[r²SCAN] VTiO3 (space group #161), -1% biaxial strain in the (10-10) plane: magnetic moment per atom = 0.00 μB/atom
[PET-OMat-S (machine-learned potential)] SnCs2Br6 (space group #225), on the lattice of Cs2SnI6 (remark: without LO-TO splitting): ω_max(Γ) = 191 1/cm
[r²SCAN] TaP (space group I41md): B0 = 215 GPa [measured: bulk modulus 225 GPa (synchrotron XRD in a diamond anvil cell)]
[PET-MAD-S 1.6 (machine-learned potential)] wurtzite LiBr, -4.5% uniaxial strain along [1-100]: E_strained − E_unstrained = 2.728 meV atom⁻¹, uniaxial stress (tension positive) = -0.687 GPa
[CHGNet 0.3.0 (machine-learned potential)] t-Te, -2% biaxial strain in the (0001) plane (remark: doubtful: it relaxed to a cell whose proportions differ from the given one's by over 8%): E_strained − E_unstrained = 1.390 meV atom⁻¹, average in-plane stress (σxx + σyy)/2 (tensile > 0) = -0.263 GPa
[PBE] Fe11CrSi4 (space group #166): calculated band gap on the k-point mesh, which may exceed the true gap (0 if below 0.1 eV) = 0.00 eV
[PBE] WMoO5 (space group #51): calculated band-gap energy = 0.00 eV
[PET-OMAD-S+D3(BJ) (machine-learned potential)] LiGaS2 (space group P-3m1), -1.5% biaxial strain in the (0001) plane: E_strained − E_unstrained = 4.568 meV atom⁻¹, average in-plane stress (σxx + σyy)/2 (tensile > 0) = -3.277 GPa
[PET-OMAD-S (machine-learned potential)] rocksalt KF: volume = 18.7 Å³/atom [measured: volume 19.11 Å³/atom (diffraction)]
[PBE] TiLa2CaO6 (space group #14): electron band mass = 1.75 m0
[PBE+D3] Al2CS (space group #160): electron band mass = 0.33 m0
[PET-OMat-S (machine-learned potential)] ordered Ba0.5Ca0.5Sb2 (space group #6): enthalpy of formation = -0.65 eV/atom